Simulation summary

Ga2AlAs3 (space group I-4m2)
functional: GFN1-xTB (tight binding)
elastic Debye temperature θ$_{D}$: 290.4 K

Se (elemental selenium) (space group P3$_{1}$21)
functional: PBE
remark: doubtful: it relaxed to a cell whose proportions differ from the given one's by over 8%
minimum optical phonon frequency ω$_{min}$ at the Γ point (imaginary modes negative): 87.68 cm^-1

I$_{6}$Pb$_{2}$Sn (space group P-3m1), biaxially strained by +3% in the (0001) plane, cell otherwise fixed
functional: rVV10
theoretical min. direct gap: 1.825 eV

MgO (magnesia) (space group Fm-3m)
functional: PET-OMat-S (machine-learned potential)
incompressibility: 153 GPa
observed: bulk modulus 163 GPa (periclase)

BaLiP (space group P-6m2), in the LiBaAs lattice
functional: PBEsol
remark: without LO-TO splitting
maximum zone-center phonon frequency (no LO-TO splitting): 335 cm^-1

HfWSe2Te2, sheet
functional: r2SCAN+rVV10
near-Fermi-level density of states (DOS, window half-width ≈ 0.2 eV): 0.566 states/eV per atom

Sn4PbGeTe6 (space group C2/m)
functional: LDA
V/N: 29.9 Å^3/atom

Ge$_{9}$Si (space group R3m)
functional: LDA
V/N: 21.6 Å^3/atom

Al$_{2}$BiO$_{6}$Sc (space group I-42m)
functional: LDA
density ρ: 6.866 g/cc
average distance from each atom to its closest neighbor: 1.950 Å
unit cell dimension a: 5.141 Å
length of lattice vector c: 7.391 Å
mean Bi-site bond distance (CN = 8): 2.489 Å

CdS$_{2}$Zn (space group R3m)
functional: PBEsol
remark: without LO-TO splitting
maximum zone-center phonon frequency (no LO-TO splitting): 324 cm^-1

Ga4P3As (space group Cm)
functional: PBE
formation enthalpy: -0.40 eV atom⁻¹

Au$_{2}$O$_{4}$RbTl (space group Amm2)
functional: MACE-MPA-0+D3(BJ) (machine-learned potential)
remark: doubtful: it relaxed to a cell whose proportions differ from the given one's by over 8%
incompressibility: 35 GPa

AlGa$_{2}$InO$_{6}$ (space group R3)
functional: GW (G0W0@PBE)
theoretical min. direct gap: 4.101 eV

α-trisilicon tetranitride, biaxial ε$_{∥}$ = -1%, (11-20) plane
functional: MACE-MPA-0 (machine-learned potential)
V/N: 10.5 Å^3/atom
observed: unstrained Si3N4 (P31c): volume 10.49 Å³/atom (diffraction)

S$_{4}$VZr, nanosheet
functional: PBEsol
E$_{vac}$ − E$_{F}$: 5.76 eV

AlCrN$_{3}$W (space group R32)
functional: LDA
formation enthalpy: -0.88 eV atom⁻¹

Mo$_{2}$Si$_{8}$TaW (space group Pmmm)
functional: PBEsol+SOC
near-Fermi-level density of states (DOS, window half-width ≈ 0.4 eV): 0.221 states/eV per atom

Ba$_{2}$O$_{6}$TiZr (space group Fm-3m)
functional: PBEsol
Poisson's ratio (Hill): 0.245
isotropic aggregate V$_{P}$: 7.082 km s⁻¹
polycrystalline shear wave velocity: 4.118 km s⁻¹
elastic Debye temperature θ$_{D}$: 569.6 K

SnSi3C4 (space group P-43m), +1.6% uniaxial strain along [111]
functional: GFN1-xTB (tight binding)
elastic strain energy: 3.262 meV atom⁻¹
axial stress under uniaxial loading (tensile positive): 5.566 GPa

KMgN$_{2}$Sc (space group P-4m2), uniaxial ε_[001] = +2.4%, ε$_{⊥}$ = 0
functional: PET-OMAD-S+D3(BJ) (machine-learned potential)
remark: without LO-TO splitting
maximum zone-center phonon frequency (no LO-TO splitting): 523 cm^-1

Ge$_{5}$Sn$_{3}$ (space group Pm)
functional: r2SCAN
unit cell dimension a: 7.389 Å
lattice parameter b: 4.254 Å
length of lattice vector c: 7.426 Å
density ρ: 5.429 g/cc
average distance from each atom to its closest neighbor: 2.562 Å
cell angle beta (conventional cell): 109.5 °

rutile tungsten(IV) oxide (space group P4$_{2}$/mnm)
functional: r2SCAN
remark: doubtful: it includes the strain energy of another functional's geometry
formation enthalpy: -2.02 eV atom⁻¹
observed: WO2 (P21/c): formation enthalpy -589.5 kJ/mol (298.15 K)

H$_{2}$KLiS$_{2}$ (space group P-4m2), at 16 gigapascals
functional: r2SCAN
conduction-band effective mass: 0.26 m₀

MgO$_{4}$Zn$_{3}$ (space group P3m1)
functional: WC
theoretical E$_{g}$: 1.10 eV
observed: MgO4Zn3 (alloy, P63mc): band gap 3.83 eV (film, optical absorption)